First-principles data

Calculations on ordered Cs1.5Rb0.5S (space group P-4m2, no. 115) (at 0.5 GPa) with DFT (r2SCAN) yield a lattice constant a of 5.652 angstrom, a c lattice constant of 7.992 angstrom, a theoretical density of 3.566 g/cm^3 and a mean distance to the closest neighbouring atom of 3.452 angstrom.

Calculations on AgCuAl2 (space group I-4m2, no. 119) with DFT (r2SCAN) (remark: without LO-TO splitting) yield an ω_max(Γ) of 322 cm⁻¹.

With hybrid DFT (HSE06), we obtain for CdZn3Se3Te (space group Pmm2, no. 25) (+2.4% uniaxial strain along [010]) a calculated direct gap Eg,dir of 1.716 eV, a strain energy Es of 2.967 meV per atom and an axial stress under uniaxial loading (tensile positive) of 1.513 GPa.

With PBEsol+DMFT, we obtain for SrPbCu2O2Te2 (space group P3m1, no. 156) a calculated band gap of 0.00 eV.

As measured, unstrained SnO2 (tetragonal, P42/mnm) has a band gap of 3.6 eV. With QSGW, we obtain for rutile SnO2 (space group P42/mnm) (+1.2% uniaxial strain along [001]) a calculated direct gap Eg,dir of 3.814 eV.

Calculations on Mo4ZnGaC2 (space group P-6m2, no. 187) with DFT (PBEsol) yield a resistivity ρ at 300 K of 24.4 μΩ·cm.

With Tersoff (force field), we obtain for GeSi3 (space group R-3) (+0.5% biaxial strain in the (0001) plane) a strain energy Es of 0.428 meV per atom and a mean biaxial stress (tension positive) of 0.741 GPa.

Calculations on MgV2O6 (magnesium metavanadate) (space group C2/m, no. 12) (-0.8% biaxial strain in the (010) plane) with r2SCANh yield a calculated direct gap Eg,dir of 4.036 eV.

With hybrid DFT (HSE06), we obtain for TiMoAl (space group P63/mmc, no. 194) a density of states within about 0.2 eV of the Fermi energy of 0.383 states/eV per atom.

In the lab, unstrained BaZrO3 (cubic perovskite, Pm-3m) shows a smallest direct gap of 4.89 eV (UV-visible transmittance). Calculations on BaZrO3 (barium zirconate) (space group I4/mcm, no. 140) (+1.5% shear strain between [110] and [001]) with hybrid DFT (HSE06) yield a calculated direct gap Eg,dir of 4.680 eV.

Calculations on NaLiSc2Se4 (space group I-4, no. 82) with DFT (r2SCAN) yield a static k value of 7.3.

Calculations on AgSbSe (space group C2/m, no. 12) with DFT (r2SCAN) yield a theoretical density of 6.530 g/cm^3, a mean distance to the closest neighbouring atom of 2.622 angstrom, a lattice constant a of 7.848 angstrom, a cell parameter along the b axis of 4.478 angstrom, a c lattice constant of 8.937 angstrom and a cell angle beta (conventional cell) of 91.80 deg.

Calculations on Ag2InBS4 (space group I-4, no. 82) (+1% biaxial strain in the (001) plane) with DFT (r2SCAN) yield a static k value of 10.1.

Calculations on TaPd2 (space group Immm, no. 71) (+3.6% biaxial strain in the (001) plane, other dimensions held) with hybrid DFT (HSE06) yield a lowest zone-center optical phonon frequency (negative if imaginary) of 99.34 cm⁻¹.

Calculations on Ba3SSe2 (space group P-3m1, no. 164) with MACE-MPA-0+D3(BJ) (machine-learned potential) yield an atomic volume of 34.9 A^3/atom.

With hybrid DFT (HSE06), we obtain for Ca2Ag3La (space group P4/mmm) (remark: doubtful: it includes the strain energy of another functional's geometry) an enthalpy of formation of -0.26 eV atom⁻¹.

With revTPSS, we obtain for In2Ge2ScGaSe6 (space group C2, no. 5) a density of states within about 0.4 eV of the Fermi energy of 0.251 states/eV per atom.

With DFT (r2SCAN), we obtain for Na2SnMg2Te4 (space group C2/m) an atomic volume of 32.4 A^3/atom.

Calculations on CN (space group Pnnm, no. 58) (-0.5% uniaxial strain along [010]) with DFT (r2SCAN) yield a strain energy Es of 0.233 meV per atom and an axial stress under uniaxial loading (tensile positive) of -2.447 GPa.

With DFT (PBEsol), we obtain for Mg2CdZnO4 (space group P4mm, no. 99) (-3% biaxial strain in the (001) plane) a calculated band gap of 0.24 eV.

Calculations on MoPAs (space group Cmc21, no. 36) with DFT (r2SCAN) yield an atomic volume of 15.8 A^3/atom.

Calculations on Sn5Ge4Si3 (space group Cm, no. 8) with DFT (PBEsol) (remark: without LO-TO splitting) yield an ω_max(Γ) of 382 cm⁻¹.

Calculations on B4NP2As (space group Pmm2, no. 25) with GFN1-xTB (tight binding) (remark: without LO-TO splitting) yield an ω_max(Γ) of 876 cm⁻¹.

Calculations on MoIr (space group P4/mmm, no. 123) with PBEsol+DMFT yield a largest lasting magnetic moment of any d shell in the paramagnetic regime of 0.084 μB, an instantaneous d-shell moment (maximum over sites) of 1.753 μB and an effective mass enhancement of 1.072.